Formula & Symmetry & System & Theory & Remark & Result & experiment \\
\hline
Ag₄In & R3̄m, No. 166 & - & LDA & - & E_form 0.0 eV per atom & - \\
Al₂Au₆Cu & C2/m, No. 12 & +1.2% biaxial strain in the (001) plane & EAM (force field) & - & energy relative to the unstrained structure 1.227 meV per atom; mean in-plane stress σ∥ (positive = tensile) 1.038 GPa & - \\
KNdO₂ & R3̄m, No. 166 & +1% biaxial strain in the (10-10) plane & PBEsol & - & density of states N(E) averaged over approximately EF ± 0.2 eV 1.124 states/eV per atom; mean carrier speed at the Fermi energy 0.861 10⁵ m/s; spin polarization P close to the Fermi level 100 %; largest on-site spin moment 2.842 Bohr magnetons; energy relative to the unstrained structure 1.349 meV per atom; mean in-plane stress σ∥ (positive = tensile) 1.512 GPa & - \\
GeSi₇ & R3̄m, No. 166 & - & HSE06 & - & calculated band gap 0.0 eV & - \\
Ca₂SSb₂Sr₂ & I4/mmm, No. 139 & +4.5% shear strain between [001] and [110] & GLLB-SC & - & electron effective mass 0.32 m₀ & - \\
Hg₂Pb₂STe₃ & P3m1, No. 156 & - & MACE-MPA-0+D3(BJ) (machine-learned potential) & without LO-TO splitting & highest optical phonon frequency at Γ 179 cm⁻¹ & - \\
Au₂CsRbSSe & Amm2, No. 38 & - & PET-MAD-S 1.6+D3(BJ) (machine-learned potential) & without LO-TO splitting & highest optical phonon frequency at Γ 335 cm⁻¹ & - \\
Cl₆Ge₂Pb & C2/m, No. 12 & - & vdW-DF-cx & - & electron effective mass 0.51 m₀ & - \\
awaruite (FeNi₃) & - & - & PBEsol+SOC & - & density of states N(E) averaged over approximately EF ± 0.2 eV 0.766 states/eV per atom; largest on-site spin moment 2.857 Bohr magnetons; highest atom-resolved orbital moment mL in absolute value 0.056 Bohr magnetons & ordered moment 2.99 μB (Cu3Au type, for Fe, ordered state) \\
C₄₀H₄₂ & P1̄, No. 2 & - & HSE06+D3(BJ) & - & calculated band gap 2.1 eV & C40H42 (P-1): optical gap 2.47 eV (film, optical absorption onset) \\
MnNi₆Sn & P4/mmm, No. 123 & - & SOGGA & - & magnetic moment 0.6 μB/atom & - \\
Al₄CuIr₃ & I4/mmm, No. 139 & I4/mmm order with 42% unlike pairs & r2SCAN & - & mean atomic volume 13 Å3/atom & - \\
Ag₂Au₄Cd₃ & C2/m, No. 12 & - & HSE12s & - & calculated band gap 0.0 eV & - \\
FeN₂Ti₇ & Fm3̄m, No. 225 & - & PBEsol & not the ground state & density of states N(E) averaged over approximately EF ± 0.2 eV 0.877 states/eV per atom; spin polarization P close to the Fermi level 18.29 %; GH 94.27 GPa; modulus of elasticity (Hill average) 239.7 GPa; elastic modulus C11 306.1 GPa; elastic modulus C12 108.6 GPa & - \\
Co₃Cu₄Ta₃ & P3m1, No. 156 & - & PBEsol+DMFT & - & maximum PM-phase persistent d-shell moment 1.304 Bohr magnetons; largest instantaneous d-shell moment m_inst 1.748 Bohr magnetons; quasiparticle mass renormalization 2.405 & - \\
BrLi₆O₅P & F4̄3m, No. 216 & +1.5% biaxial strain in the (001) plane & HSE06 & doubtful & directional harmonic mean hole mass ⟨1/mh*⟩⁻¹ 4.842 m₀ & - \\
CsCl-type GaRu & - & -0.75% biaxial strain in the (001) plane & r2SCAN & doubtful: the result may have an error that comes from the set-up or the analysis; without LO-TO splitting & highest optical phonon frequency at Γ 224 cm⁻¹ & - \\
face-centered cubic iridium & - & -1.5% biaxial strain in the (110) plane & GFN1-xTB (tight binding) & - & energy relative to the unstrained structure 9.264 meV per atom; mean in-plane stress σ∥ (positive = tensile) -6.465 GPa & - \\
Cu₅NiSn₂ & Pmm2, No. 25 & - & SevenNet-l3i5 (machine-learned potential) & - & lowest zone-center optical phonon frequency (negative if imaginary) 73.11 cm⁻¹ & - \\
C4H7I2NS2 & Cc & at 2.5 GPa & r2SCAN+D3(BJ) & doubtful & directional harmonic mean hole mass ⟨1/mh*⟩⁻¹ 2.308 m₀ & - \\
MgN₂W & P6₃/mmc, No. 194 & +2% biaxial strain in the (0001) plane & HSE06 & - & calculated lowest direct bandgap 2.348 eV; directional harmonic mean hole mass ⟨1/mh*⟩⁻¹ 0.347 m₀; energy relative to the unstrained structure 18.11 meV per atom; mean in-plane stress σ∥ (positive = tensile) 14.73 GPa & - \\
AgCu2I4 & P-42m & -1% biaxial strain in the (110) plane & r2SCAN & - & density of states N(E) averaged over approximately EF ± 0.2 eV 0.762 states/eV per atom; energy relative to the unstrained structure 0.606 meV per atom; mean in-plane stress σ∥ (positive = tensile) -0.364 GPa & - \\
AsBrH₄ & P4/nmm, No. 129 & - & rev-vdW-DF2 & doubtful: two programs disagree under rev-vdW-DF2 & directional harmonic mean hole mass ⟨1/mh*⟩⁻¹ 1.255 m₀ & - \\
K₂O₅Sn₂ & C2/m, No. 12 & - & LDA & - & calculated band gap 1.3 eV & - \\